LiNi2PbF9 (space group C2/c, No. 15) by PBE+U → volume 12 Å³/atom
SnGe2Si3N8 (space group C2/m), +3.6% uniaxial strain along [100] by LDA → volume 10 Å³/atom
Al4As3Sb (space group Pmm2), -1.6% biaxial strain in the (100) plane by PBEsol → volume 24 Å³/atom
Ni2CuSn (space group F-43m, No. 216), at a pressure of 8 GPa by SCAN → volume 12 Å³/atom [expt.: Ni2CuSn (Fm-3m) at ambient pressure: volume 13.05 Å³/atom (diffraction)]
Ga2NP (space group R3m) by PET-MAD-S 1.6 (machine-learned potential) → volume 16 Å³/atom
Ag2VCrO4 (space group P2/c) by PBE+U → volume 13 Å³/atom
SrHfAu8Sb4 (space group C2/m) by PBE → volume 23 Å³/atom
Ti3C2Si MAX phase, (0001)-plane biaxial strain: +1.6% by MACE-MPA-0 (machine-learned potential) → volume 12 Å³/atom [expt.: unstrained Ti3C2Si (P63/mmc): volume 11.96 Å³/atom (diffraction)]
GaPO4 (space group I-4) by r2SCAN → volume 15 Å³/atom [expt.: GaPO4 (P3121): volume 12.60 Å³/atom (173 K, diffraction)]
Ti2PdCoSi4 (space group Pm, No. 6), at a pressure of 3 GPa by r2SCAN → volume 14 Å³/atom
MgNd2Cu2 (space group P4/mbm), -2.4% biaxial strain in the (001) plane by MACE-MPA-0 (machine-learned potential) → volume 23 Å³/atom [expt.: unstrained MgNd2Cu2 (P4/mbm): volume 23.26 Å³/atom (diffraction)]
W5Te8 (space group P-3m1, No. 164) by PBE → volume 24 Å³/atom
GaAl2N3 (space group P3m1), -1% biaxial strain in the (0001) plane by PET-MAD-S 1.6+D3(BJ) (machine-learned potential) → volume 10 Å³/atom
TaOSe (space group Pmn21) by PBE → volume 17 Å³/atom
MoP (molybdenum monophosphide) (space group P-6m2, No. 187), -0.8% uniaxial strain parallel to [0001] by r2SCAN → volume 14 Å³/atom [expt.: unstrained MoP (P-6m2): volume 14.35 Å³/atom (diffraction)]
Nb2O5 (space group Cmmm), +0.8% uniaxial strain along [100] by SevenNet-0 (machine-learned potential) → volume 14 Å³/atom [expt.: unstrained Nb2O5 (C2/c): volume 11.91 Å³/atom (diffraction)]
ordered Sn0.2Ge0.4Si0.4 (space group R3m, No. 160), at a pressure of 4 GPa by PET-OMat-S (machine-learned potential) → volume 23 Å³/atom
Ga2AlN3 (space group Cm) by PBE → volume 11 Å³/atom
NbPF (space group Cmmm, No. 65), -1.2% uniaxial strain parallel to [010] by PET-MAD-S 1.6 (machine-learned potential) → volume 16 Å³/atom
ordered Sn0.5Si0.5O2 (space group C2, No. 5) by PBEsol → volume 18 Å³/atom
ordered Ba0.5Sr0.5Cd2As2 (space group P-3m1, No. 164), at a pressure of 2 GPa by PBE → volume 26 Å³/atom
AlB5N6 (space group R32), -1% biaxial strain in the (0001) plane by PBE+D3(BJ) → volume 9 Å³/atom
ordered Ba0.5Sr0.5TiO3 (space group P4mm, No. 99) by PBE+U → volume 13 Å³/atom
L12 Pt3Pb by PBE → volume 18 Å³/atom [expt.: volume 16.71 Å³/atom (diffraction)]